Calculated properties

| Compound | Space group | Case | Method | Cell volume per atom [Å³/atom] | measured |
|---|---|---|---|---|---|
| orthorhombic Sc2IrCoGa4 | Amm2 | (001) in-plane biaxial strain of +1% | r²SCAN | 16 | - |
| orthorhombic TiAlMo5 | Fmm2 | - | MACE-MPA-0 (machine-learned potential) | 16 | - |
| trigonal Ti3VAl2N2 | P-3m1 | - | PBEsol | 13 | - |
| WO2 | I41/amd | - | rMS-RPBEl | 11 | WO2 (P21/c): volume = 11.09 Å³/atom (diffraction) |
| Bi3RuSc2O9 | P-3m1 | - | r²SCAN | 13 | - |
| InNbO4 | P21212 | - | r²SCAN | 12 | InNbO4 (P2/c): volume = 11.96 Å³/atom (diffraction) |
| monoclinic BaHfS4 | C2/c | - | HSE06 | 30 | - |
| HfTa2Ge2 | P4/mbm | -1% uniaxial strain along [110] | r²SCAN | 17 | - |
| monoclinic Ru2CuAl6 | C2/m | uniaxial strain ∥ [100]: +1.2% | r²SCAN | 14 | - |
| Ta6HfRu | Pmmm | - | r²SCAN | 18 | - |
| triclinic C4H5BrN2O | P-1 | at 4 GPa | rVV10 | 9 | C4H5BrN2O (P-1) at ambient pressure: volume = 11.53 Å³/atom (293 K, diffraction) |
| B20 CoSi | P213 | +2% uniaxial strain along [111] | LDA | 10 | - |